| Crystal | Symmetry | System | Method | Remark | V/N [Å3/atom] | lab value |
|---|---|---|---|---|---|---|
| TiN (titanium(III) nitride) | - | 10 GPa | GFN1-xTB (tight binding) | - | 8.8 | TiN (Fm-3m) at ambient pressure: volume = 9.49 Å³/atom (diffraction) |
| WC (tungsten monocarbide) | P6₃mc | - | r2SCAN | - | 12.7 | WC (P-6m2): volume = 10.32 Å³/atom (diffraction) |
| BaLaBiI₈ | C2 | - | MACE-MPA-0 (machine-learned potential) | - | 40.9 | - |
| MnFe2Ni3 | P2/m | -2.25% biaxial strain in the (001) plane | PBEsol | - | 10.4 | - |
| WP | I41md | - | PBEsol | - | 14.3 | WP (Pnma): volume = 14.39 Å³/atom (diffraction) |
| Sr4MoWCr2O12 | I4/mmm | - | MACE-MPA-0 (machine-learned potential) | not the ground state | 12.9 | - |
| hcp elemental lead | P6₃/mmc | - | PBE+rVV10L | - | 30.8 | volume = 29.31 Å³/atom (diffraction) |
| TiCo₆Ge₆ | P6/mmm | - | LDA | - | 12.3 | - |
| AgCu₂Al | F-43m | 6 GPa | PET-OMAD-S (machine-learned potential) | - | 12.9 | - |
| GaSn | P63/mmc | - | r2SCAN | - | 24.0 | - |
| CsGaS2-mC16 | C2/c | - | PET-OMAD-S (machine-learned potential) | - | 30.2 | volume = 30.83 Å³/atom (diffraction) |
| L12 NbRu3 | Pm-3m | at 10 GPa | rVV10 | - | 14.6 | - |
| double perovskite Cs2AgSbBr6 | Fm-3m | - | PET-OMat-S (machine-learned potential) | - | 36.8 | - |
| Sc₃Al₂BN₆ | P3m1 | - | PBE | - | 11.9 | - |
| L10 CoPt | P4/mmm | - | PBE | - | 13.5 | volume = 13.34 Å³/atom (diffraction) |
| SnSi5C6 | P3m1 | - | PBEsol | - | 11.3 | - |